Simulation summary

With DFT (r2SCAN), we obtain for Br4CsCu2Li in I222, No. 23 (+1% uniaxial strain along [100]) a first-shell Li bond distance (max.) of 2.559 Å and a mean strain normal to the load axis of -0.362 %.
With PET-MAD-S 1.6+D3(BJ) (machine-learned potential), we obtain for N2NaTa in I-42d, No. 122 (remark: without LO-TO splitting) a highest optical phonon frequency at Γ of 874 cm^-1.
Calculations on HfMoSi in Ima2, No. 46 with revTPSS yield a formation energy per atom of -0.64 eV atom⁻¹.
Calculations on CdCu2SeSnTe3 in Cm, No. 8 (+1.5% uniaxial strain along [010]) with hybrid DFT (HSE06) yield a calculated direct gap E_g,dir of 0.647 eV, an elastic strain energy of 1.171 meV/atom and a σ (uniaxial, tension positive) of 0.862 GPa.
With MACE-MPA-0 (machine-learned potential), we obtain for Ni3Pd in I4/mmm, No. 139 a minimum optical phonon frequency ω_min at the Γ point (imaginary modes negative) of 147.6 cm^-1.
Calculations on CoGe4Ir3 in Pm, No. 6 with DFT (r2SCAN) yield a formation energy per atom of -0.26 eV atom⁻¹.
With HSE06+D3, we obtain for TeSe2 in C2 (remark: without LO-TO splitting) a highest optical phonon frequency at Γ of 237 cm^-1.
Calculations on GeHf4Si3 in Pm, No. 6 with PET-OMat-S (machine-learned potential) yield a V/N of 17.5 A^3/atom.
With DFT (PBEsol), we obtain for GaGeMg4Pt2 in P-6m2, No. 187 a minimum optical phonon frequency ω_min at the Γ point (imaginary modes negative) of 66.83 cm^-1, a phonon contribution to the basal-plane electrical resistivity at room temperature of 6.661 micro-ohm cm, a 300 K lattice-scattering resistivity along c of 172.6 micro-ohm cm, an EPC constant λ of 0.207 and a conduction-electron mean free path at room temperature of 22.57 nm.
Calculations on CaGaO6SbSr in I-4, No. 82 with DFT (r2SCAN) (remark: doubtful) yield a direction-averaged hole mass m_h (harmonic mean) of 1.448 m₀.
In the lab, As2Mg2O7 (C2/m) at ambient pressure shows a volume of 11.77 Å³/atom (diffraction). Calculations on As2Mg2O7 in C2/m, No. 12 (at 15 GPa) with PET-OMat-S (machine-learned potential) yield a V/N of 11.0 A^3/atom.
Calculations on TaTiW4 in Cmmm, No. 65 with DFT (PBEsol) yield a near-Fermi-level density of states (DOS, window half-width ≈ 0.2 eV) of 0.656 states/eV per atom, a G_Hill of 104.8 GPa, a VRH Young's modulus of 276.7 GPa, a ν_VRH of 0.321, a longitudinal sound speed in the polycrystalline material of 4.865 km s⁻¹ and a v_t (polycrystal) of 2.500 km s⁻¹.
Calculations on AsGeMo in P3212, No. 153 with optB88-vdW yield a calculated E_gap of 0.00 eV.
Experiment gives unstrained Ag0.5Ga0.5Ge0.5Se2 (alloy, I-42d) a band gap of 2.01 eV (UV-Vis diffuse reflectance). With HISS, we obtain for AgGaGeSe4 in I-4, No. 82 (on the lattice of AgGaSiSe4) a calculated direct gap E_g,dir of 2.693 eV.
Calculations on B2Ta in Pmmn, No. 59 (on the lattice of WB2) with DFT (LDA) yield a near-Fermi-level density of states (DOS, window half-width ≈ 0.2 eV) of 0.507 states/eV per atom.
With DFT (PBEsol), we obtain for L10 AuCu in P4/mmm (+1% uniaxial strain along [110]) a near-Fermi-level density of states (DOS, window half-width ≈ 0.2 eV) of 0.297 states/eV per atom, an average electron speed at the Fermi level of 9.293 10⁵ m/s, an elastic strain energy of 0.346 meV/atom and a σ (uniaxial, tension positive) of 0.666 GPa.
Calculations on Mg2S3Se2Sn3 in R-3m, No. 166 (on the lattice of Mg2Pb3S3Se2) with BLYP yield a calculated E_gap of 0.68 eV.
When LiGaS2 (Pna21) is measured, the volume is 20.01 Å³/atom (diffraction). With PET-OMat-S+D3(BJ) (machine-learned potential), we obtain for LiGaS2 in I-42d a V/N of 19.5 A^3/atom.
Calculations on NiAg2Sn2 in P-6m2 with DFT (LDA) (remark: doubtful: it includes the strain energy of another functional's geometry) yield a formation energy per atom of -0.08 eV atom⁻¹.
Calculations on Ca2Cu in I4/mmm, No. 139 with WC+SOC yield an average electron speed at the Fermi level of 4.169 10⁵ m/s.
With AM05, we obtain for CoTa2W in Fm-3m, No. 225 (remark: without LO-TO splitting) a highest optical phonon frequency at Γ of 203 cm^-1.
Calculations on AlMg3Y4 in P4/mmm, No. 123 with hybrid DFT (HSE06) yield a formation energy per atom of -0.24 eV atom⁻¹.
With DFT (r2SCAN), we obtain for Li2S3SeTa2 in P3m1, No. 156 (-0.75% uniaxial strain along [1-100]) a V/N of 16.2 A^3/atom.
With r²SCAN+SOC, we obtain for CaGa3LiRu in R3m, No. 160 (-1.5% biaxial strain in the (0001) plane) a near-Fermi-level density of states (DOS, window half-width ≈ 0.2 eV) of 0.561 states/eV per atom, an elastic strain energy of 3.758 meV/atom and an avg. in-plane stress (+ = tension) of -2.346 GPa.
With optB88-vdW, we obtain for Ga3IrLa in I4mm, No. 107 a near-Fermi-level density of states (DOS, window half-width ≈ 0.2 eV) of 0.590 states/eV per atom.
Calculations on HgInAlTe4 in I-4 with DFT (r2SCAN) yield a calculated E_gap of 1.16 eV.
Calculations on Ta5Ru in C2/m with PET-OMat-S (machine-learned potential) (remark: without LO-TO splitting) yield a highest optical phonon frequency at Γ of 193 cm^-1.
With DFT (PBEsol), we obtain for Ag4BC in P4/mmm, No. 123 a near-Fermi-level density of states (DOS, window half-width ≈ 0.2 eV) of 0.477 states/eV per atom.
Calculations on CuIr2Sc4 in R-3m, No. 166 with DFT (PBEsol) yield a formation energy per atom of -0.70 eV atom⁻¹.
Calculations on Mg2Pb3S5 in R-3m, No. 166 (+1% uniaxial strain along [1-100]) with PBEsol0 yield a calculated direct gap E_g,dir of 1.775 eV, an elastic strain energy of 0.504 meV/atom and a σ (uniaxial, tension positive) of 0.727 GPa.
Calculations on Al4InSb5 in I-4m2, No. 119 with DFT (LDA) yield a direction-averaged hole mass m_h (harmonic mean) of 0.152 m₀.
With DFT (LDA), we obtain for AlCuIr2 in Fm-3m, No. 225 a near-Fermi-level density of states (DOS, window half-width ≈ 0.2 eV) of 0.941 states/eV per atom, an average electron speed at the Fermi level of 3.844 10⁵ m/s, a G_Hill of 113.4 GPa, a VRH Young's modulus of 298.5 GPa, an elastic stiffness coefficient c11 of 359.1 GPa and an elastic stiffness coefficient c12 of 225.8 GPa.